Task: estimate the optB86b-vdW result for Cu2HgSnSe2S2 [C2].
Answer: E_form -0.28 eV atom⁻¹

Q: What does r2SCAN+rVV10 give for Li2ZnSnTe4 [I-42m]?
A: The E_form is -0.63 eV atom⁻¹.

Q: What does r²SCAN give for HfNiGe [Pnma]?
A: The E_form is -0.77 eV atom⁻¹.

Task: estimate the r2SCAN+rVV10 result for NdYBr3 [C2/m].
Answer: E_form -1.78 eV atom⁻¹

Q: What does r2SCAN+rVV10 give for BiIn4Te3 [R-3m]?
A: The E_form is -0.30 eV atom⁻¹.

Q: What does r²SCAN give for niobium monoxide (NbO) [Pm-3m]?
A: The E_form is -2.22 eV atom⁻¹.
Experiment gives NbO (Pm-3m) a formation enthalpy of -419.7 kJ/mol (298 K, Kubaschewski thermochemical tables).

Q: What does HSE06+D3 give for CuPt-ordered Ga2AsP?
A: The E_form is -0.45 eV atom⁻¹.

Q: What does r²SCAN give for NaPd2Tl3 [Cmcm]?
A: The E_form is -0.21 eV atom⁻¹.

Q: What does r²SCAN give for Y3U2Ru4 [I4/mmm]?
A: The E_form is -0.37 eV atom⁻¹.

Task: estimate the r²SCAN result for Ti10O13 [C2/m].
Answer: E_form -3.00 eV atom⁻¹

Q: What does r²SCAN give for Na3Pt4Ge4 [I-43m]?
A: The E_form is -0.55 eV atom⁻¹.

Q: What does r²SCAN give for KZnScTe3 [Cmcm]?
A: The E_form is -1.17 eV atom⁻¹.